DFT results

- AgAl₃ intermetallic (Pmmn, No. 59): optB88-vdW DOS near E_F (about ±0.2 eV) 0.294 states/eV per atom
- Sb₂Ga₂STe₄Se (Cm, No. 8): rev-vdW-DF2 heat of formation -0.21 eV atom⁻¹
- silver aluminum sulfide AgAlS₂ (P3m1, No. 156), Fe dopant on an Ag site, 1 in every 9 substituted: DD-r2SCANH theoretical maximum gap around the Fermi energy 1.486 eV, theoretical occupied-unoccupied gap 1.486 eV, cell spin magnetic moment 3 μB, largest local magnetic moment (spin contribution) 2.808 μB [experiment: undoped AgAlS2 (I-42d): band gap = 3.13 eV (single crystal, room-temperature gap)]
- vanadium chloride VCl₃ (P-31m, No. 162), two-dimensional crystal, 1-layer slab: HSE06+D3 mean distance to the closest neighbouring atom 2.382 Å, thickness excluding van der Waals radii 2.685 Å, lattice parameter a 6.066 Å
- titanium ruthenium phosphide TiRuP (P31m, No. 157): LDA DOS near E_F (about ±0.4 eV) 0.692 states/eV per atom
- CoNi₄ intermetallic (R-3m, No. 166): PBEsol bulk modulus 233 GPa
- SiSbSe₃, neutral vacancy on the Sb sublattice in a sheet, vs. pure elements, 30 atoms/cell: r²SCAN (remark: doubtful) formation energy 1.79 eV
- ilmenite-type MgGeO3 (R-3): HSE06 theoretical maximum gap around the Fermi energy 6.006 eV, theoretical occupied-unoccupied gap 6.006 eV [experiment: MgGeO3 (Pbca): optical gap = 5.68 eV (polycrystal, 295 K, diffuse reflectance)]
- Ba₂Pb intermetallic (Pnma, No. 62), (001) slab, 10.6 Å thin film: r2SCAN+rVV10 work function 2.30 eV
- MgYAuAg intermetallic, thin (110)-oriented layer, approximately 7 Å thick, with Hg on the outermost Ag sites: r²SCAN work function 3.57 eV
- B₄P₂AsSb (Cm, No. 8), S dopant on an As site, 1 in every 4 substituted: LDA (remark: doubtful: it includes the strain energy of another functional's geometry) substitutional energy 0.89 eV
- ZrPtSe2Te2 (Cm), sheet, 2 layers: r2SCAN+D3(BJ) (remark: doubtful) electron affinity (EA) 4.92 eV